DFT results

| crystal | space group | system | functional | result | lab value |
|---|---|---|---|---|---|
| Fe4GeK2O9 | C2 | - | PBE+U | E_form -1.8 eV atom⁻¹ | - |
| CoCu3 | Cmmm | - | PBEsol | average volume per atom 11 Å³/atom | - |
| C5Ta4Zr | R-3m | -3% (0001) biaxial strain | PBEsol | average volume per atom 11 Å³/atom | - |
| MoSeTe | P-6m2 | -2% biaxial strain in the (0001) plane | rev-vdW-DF2 | lattice strain perpendicular to the (0001) planes 1.008 % | - |
| ordered VTa0.5Nb0.5O4 | C222 | -4.5% (001) biaxial strain | PBE | average volume per atom 12 Å³/atom | - |
| ordered Sn0.4Ge0.6Te | Cm | +2.4% (001) biaxial strain | PET-MAD-S 1.6 (machine-learned potential) | total energy per atom referenced to zero strain 2.298 meV atom⁻¹; direction-averaged in-plane stress σip (positive for tension) 0.325 GPa | - |
| Ba3O9Ti2Zr | Amm2 | - | TPSS | electron effective mass m* 0.80 m_0 | - |
| As2O8Pb3 | C2 | - | PBE+U | average volume per atom 16 Å³/atom | As2O8Pb3 (P21/c): volume = 15.04 Å³/atom (diffraction) |